tetragonal yttrium selenide fluoride (space group P4/nmm, tetragonal) by B3LYP → volume per atom 22 Å3/atom; vs expt.: YSeF (Pnma): volume 21.28 Å³/atom (diffraction)
magnetite (triiron tetraoxide), uniaxially strained by -1.5% along [001] by r2SCAN meta-GGA → volume per atom 11 Å3/atom; vs expt.: unstrained Fe3O4 (Fd-3m): volume 10.51 Å³/atom (14 K, diffraction)